crystal; symmetry; case; theory; remark; result; experimental value
CSi3; P3m1, #156; -; SCAN; -; "density of states within about 0.2 eV of the Fermi level 0.166 states/eV per atom; mean Fermi velocity 4.769 10⁵ m/s"; -
LaAuGe; P63mc, #186; -1.5% (0001) biaxial strain; PBE; doubtful; density of states within about 0.2 eV of the Fermi level 0.218 states/eV per atom; -
AuIn2Sn; P-6m2, #187; keeping the AuAg2Sn lattice; vdW-DF-cx; -; density of states within about 0.2 eV of the Fermi level 0.352 states/eV per atom; -
VFe2Al; Fm-3m; -; LDA; doubtful: the average over energy may be far from the value at the Fermi level itself, and can even change the other way; density of states within about 0.2 eV of the Fermi level 0.121 states/eV per atom; -
Ti2Mo3; R-3m, #166; -; PBEsol; -; "density of states within about 0.2 eV of the Fermi level 0.940 states/eV per atom; Drude plasma energy (mean over directions) 4.362 eV; Drude plasma energy (along c) 4.800 eV; resistivity times mean free path, ρλ (mean over directions) 10.70 10⁻¹⁶ Ω m²; resistivity times mean free path, ρλ (in the basal plane) 11.46 10⁻¹⁶ Ω m²; resistivity times mean free path, ρλ (along c) 9.450 10⁻¹⁶ Ω m²"; -
body-centered cubic Ag; -; -; r2SCAN; -; "density of states within about 0.2 eV of the Fermi level 0.270 states/eV per atom; mean Fermi velocity 14.48 10⁵ m/s; Drude plasma energy (mean over directions) 9.405 eV; resistivity times mean free path, ρλ (mean over directions) 8.315 10⁻¹⁶ Ω m²; energy relative to the fcc structure 31.02 meV/atom"; Ag (Fm-3m): plasma energy = 8.9 eV (Drude fit to optical data)
fcc Cu; -; at p = 8 GPa; PBE; -; "density of states within about 0.2 eV of the Fermi level 0.294 states/eV per atom; mean Fermi velocity 11.05 10⁵ m/s; Drude plasma energy (mean over directions) 9.135 eV; resistivity times mean free path, ρλ (mean over directions) 6.551 10⁻¹⁶ Ω m²"; Cu (Fm-3m) at ambient pressure: plasma energy = 9.04 eV (unscreened Drude value)
γ-CuTi-type TiAg; -; -; PBE; -; "density of states within about 0.2 eV of the Fermi level 0.481 states/eV per atom; mean Fermi velocity 3.939 10⁵ m/s"; -
MoP; P-6m2; -; PBE; -; "density of states within about 0.2 eV of the Fermi level 0.404 states/eV per atom; mean Fermi velocity 6.047 10⁵ m/s; Drude plasma energy (mean over directions) 5.387 eV; Drude plasma energy (in the basal plane) 5.092 eV; Drude plasma energy (along c) 5.934 eV; resistivity times mean free path, ρλ (mean over directions) 11.27 10⁻¹⁶ Ω m²"; -
NbAl3; I4/mmm, #139; keeping the CuAl3 lattice; WC; doubtful; density of states within about 0.2 eV of the Fermi level 0.135 states/eV per atom; -
alpha-Sn; -; -; r2SCAN; doubtful; density of states within about 0.2 eV of the Fermi level 0.031 states/eV per atom; -
Na; Im-3m, #229; -; optB88-vdW; -; "density of states within about 0.2 eV of the Fermi level 0.426 states/eV per atom; mean Fermi velocity 11.44 10⁵ m/s; shear modulus (Hill average) 4.29 GPa; Young's modulus (Hill average) 11.23 GPa; elastic constant C11 12.48 GPa; elastic constant C12 8.41 GPa"; shear modulus = 2.53 GPa (bcc, 298 K), Young's modulus = 3.9 GPa (polycrystal, 295 K, nanoindentation), C11 = 7.39 GPa (cubic, single crystal, 299 K), C12 = 6.2 GPa (300 K)
B2 RhAl; -; at p = 3 GPa; PBEsol; -; "density of states within about 0.2 eV of the Fermi level 0.256 states/eV per atom; mean Fermi velocity 5.820 10⁵ m/s; Drude plasma energy (mean over directions) 4.942 eV; resistivity times mean free path, ρλ (mean over directions) 17.00 10⁻¹⁶ Ω m²"; -
LuAuGe; P63mc; -; LDA (VWN); doubtful; density of states within about 0.2 eV of the Fermi level 0.143 states/eV per atom; -
HfSiC2; P-4m2, #115; keeping the GeSiC2 lattice; PBE; -; density of states within about 0.2 eV of the Fermi level 0.076 states/eV per atom; -
ScP2; P6/mmm, #191; -; r2SCAN; -; "density of states within about 0.2 eV of the Fermi level 0.431 states/eV per atom; mean Fermi velocity 8.771 10⁵ m/s; Drude plasma energy (mean over directions) 7.774 eV; Drude plasma energy (in the basal plane) 8.855 eV; Drude plasma energy (along c) 4.947 eV; resistivity times mean free path, ρλ (mean over directions) 7.934 10⁻¹⁶ Ω m²"; -
LaRu2Si2; I4/mmm, #139; -; PBEsol; -; "density of states within about 0.2 eV of the Fermi level 0.436 states/eV per atom; Drude plasma energy (mean over directions) 4.315 eV; Drude plasma energy (in the basal plane) 3.433 eV; Drude plasma energy (along c) 5.684 eV; resistivity times mean free path, ρλ (mean over directions) 15.33 10⁻¹⁶ Ω m²; resistivity times mean free path, ρλ (in the basal plane) 23.47 10⁻¹⁶ Ω m²"; -
TiMoN; I-4m2, #119; -; vdW-DF-cx; -; density of states within about 0.2 eV of the Fermi level 0.550 states/eV per atom; -
Pt2Al3; P-3m1, #164; uniaxially strained by -0.5% along [0001]; PBEsol; -; "density of states within about 0.2 eV of the Fermi level 0.174 states/eV per atom; Drude plasma energy (mean over directions) 5.436 eV; Drude plasma energy (in the basal plane) 5.917 eV; Drude plasma energy (along c) 4.316 eV; resistivity times mean free path, ρλ (mean over directions) 17.07 10⁻¹⁶ Ω m²; resistivity times mean free path, ρλ (in the basal plane) 14.39 10⁻¹⁶ Ω m²"; -
MgCu2 Laves phase; -; -; LDA; -; density of states within about 0.2 eV of the Fermi level 0.400 states/eV per atom; -
AuIn2; Fm-3m, #225; at p = 2 GPa; WC; -; "density of states within about 0.2 eV of the Fermi level 0.340 states/eV per atom; mean Fermi velocity 11.74 10⁵ m/s"; -
hcp Hf; P63/mmc; +4.5% shear strain between [0001] and [11-20]; r2SCAN; -; "density of states within about 0.2 eV of the Fermi level 0.697 states/eV per atom; mean Fermi velocity 4.379 10⁵ m/s; Drude plasma energy (mean over directions) 4.240 eV; resistivity times mean free path, ρλ (mean over directions) 13.92 10⁻¹⁶ Ω m²; energy relative to the unstrained cell 8.939 meV/atom; shear stress 2.750 GPa"; -
L12 ZrIr3; Pm-3m, #221; -; r2SCAN; -; "density of states within about 0.2 eV of the Fermi level 0.644 states/eV per atom; mean Fermi velocity 5.386 10⁵ m/s"; -
HfP2; P6/mmm, #191; -; MS2; -; "density of states within about 0.2 eV of the Fermi level 0.591 states/eV per atom; mean Fermi velocity 7.499 10⁵ m/s"; -